Simulation summary

[HSE] AlScO3 perovskite (space group Pnma), temperature: 300, grain: 20: lattice part of the thermal conductivity parallel to c at 300 K (Boltzmann transport theory, HSE06 hybrid DFT) = 11.76 W/(m·K)
[HSEsol] Ga2Hg3S2Cl4 (space group C2/m): optical permittivity ε_opt = 4.57, lowest optical phonon frequency ω_opt(Γ) = 30 cm⁻¹, maximum phonon frequency ω_max at Γ (with NAC) = 391 cm⁻¹
[HSE06, on the structure from HSEsol, of the electrons alone, at long wavelengths] GdAu3O6 (space group C2/c): HSE06 refractive index = 2.354, HSE06-calculated refractive-index anisotropy Δn = 0.252
[r²SCAN] scandium aluminum boride (Sc3AlB) (space group Pm-3m), (210) slab: work function = 2.9 eV
[HSE] orthorhombic CrVO4 (space group Cmcm): calculated electronic band gap = 3.7 eV; vs lab value: optical gap = 2.62 eV (from a Tauc plot for direct transitions, at room temperature, by optical absorption, on a pressed polycrystalline pellet)
[r²SCAN+rVV10] BaAu2Ga2 intermetallic (space group I4/mmm), (103) slab: specific surface energy = 0.9 J/m2
[r²SCAN] TaHfKRbON3 (space group R3m): net magnetic moment μ = 0.0 Bohr magnetons per atom
[r²SCAN+U] manganese hafnium oxide (Mn2HfO6) (space group P-31m): mean atomic volume = 10 Å³/atom
[r²SCAN] YTa2NbO6 (space group Cm): formation enthalpy = -2.8 eV per atom
[HSE] cubic CdSe (space group F-43m): calculated min. direct gap = 1.52 eV; vs lab value: band gap = 1.7 eV (sphalerite, 300 K, direct)
[r²SCAN's bands fitted to HSE06's (with spin-orbit coupling)] indium selenide (In4Se3) (space group Pnnm), temperature: 600, bands: hse06, carriers: holes, doping: 19: SOC-included HSE06 gap of the input bands = 0.69 eV
[Boltzmann equation in r²SCAN] cadmium zinc antimonide (CdZnSb4) (space group P41), temperature: 300: orientation-averaged phonon thermal conductivity at 300 K from r²SCAN Boltzmann transport calculations = 4.06 W/(m·K), smallest principal value of the lattice thermal conductivity tensor at 300 K from the Boltzmann transport equation with r²SCAN = 3.51 W/(m·K), κph anisotropy ratio (max/min, 300 K, r2SCAN-BTE) = 1.23, mean ratio of phonon line width to phonon frequency at 300 K (DFT-BTE, r2SCAN) = 1.35 %, relative coherence contribution to the lattice thermal conductivity at 300 K (BTE, r2SCAN) = 2.18 %